Benchmark for C2H16N2Na4O16P4Zn (P-1)

Volume
- calculated, r2SCAN+rVV10: 9.1 Å³/atom
- lab: 9.41 Å³/atom (diffraction)